compound	space group	theory	result	experiment
Al6Ga6Tb4Li	Im-3m	PBEsol, quasi-harmonic to first order	mean linear thermal expansivity at 300 K calculated with the PBEsol functional 15.3 ppm/K; average α_L (PBEsol, 300–1000 K) 16.3 ppm/K; mode-averaged Grüneisen parameter at 300 K calculated with the PBEsol functional 1.59; PBEsol temperature derivative of pressure at constant volume at 300 K 3.32 MPa/K	-
calcite-type lutetium borate	-	PBEsol, quasi-harmonic to first order	mean linear thermal expansivity at 300 K calculated with the PBEsol functional 3.5 ppm/K; average α_L (PBEsol, 300–1000 K) 4.6 ppm/K; mode-averaged Grüneisen parameter at 300 K calculated with the PBEsol functional 0.63; PBEsol temperature derivative of pressure at constant volume at 300 K 1.54 MPa/K; a-axis thermal expansion coefficient at 300 K (PBEsol) -1 ppm/K; b-axis coefficient of thermal expansion α_b at 300 K calculated with PBEsol -1 ppm/K	linear thermal expansion coefficient 1.5 10⁻⁶/K (calcite, along a), linear thermal expansion coefficient -0.33 10⁻⁶/K (in the basal plane, 293 K, high-temperature powder XRD)